Calculated properties

formula	symmetry	case	theory	remark	result	lab value
stishovite (silica)	-	under an applied pressure of 6 GPa	PBE	without LO-TO splitting	highest Γ-point phonon frequency 932 cm-1	SiO2 (rutile (stishovite), P42/mnm) at ambient pressure: highest zone-centre phonon 967 cm⁻¹ (Raman scattering)
Pb2TiSnO6	Pmm2, no. 25	-	PBEsol	-	first-shell O bond distance (max.) 2.144 Å	-